DFT results

| Compound | Symmetry | System | Method | Remark | Result | lab value |
|---|---|---|---|---|---|---|
| Sc4P2SbAsO16 | Immm | -2.4% uniaxial strain along [010] | SevenNet-l3i5 (machine-learned potential) | - | volume 10.4 Å³/atom | - |
| NbMoSe4 | P-3m1 | -0.75% uniaxial deformation along [11-20] | r2SCAN+D3(BJ) | - | density of states within about 0.4 eV of the Fermi level 0.379 states/eV per atom; energy relative to the unstrained cell 0.654 meV/atom; uniaxial stress, positive in tension -1.171 GPa | - |
| RbTaF6 | R-3m | - | r²SCAN | doubtful | hole mass (harmonic mean over directions) 4.656 m_e | - |
| Ti4NiAg | P4/mmm | -1% biaxial strain in the (110) plane | HSE | - | calculated band gap 0.00 eV | - |
| HgAlInSe2Te2 | C2 | - | GGA-PBEsol | - | calculated smallest direct gap 0.756 eV | - |
| ordered Ga0.5Al0.5P | P3m1 | (0001) plane strained biaxially by -1% | GGA-PBEsol | - | lowest optical phonon at the zone centre (negative if imaginary) 85.25 cm⁻¹; mean electronic relative permittivity 9.407; long-wavelength refractive index (mean over directions) 3.067 | - |
| GdCu2 | Imma | +3% biaxial strain in the (001) plane, other dimensions held | HSE | - | calculated band gap 0.00 eV | - |
| C7H7ClO4 | P-1 | at a pressure of 0.5 GPa | HSE06+D3(BJ) | - | volume 9.9 Å³/atom | C7H7ClO4 (P-1) at ambient pressure: volume = 10.36 Å³/atom (120 K, diffraction) |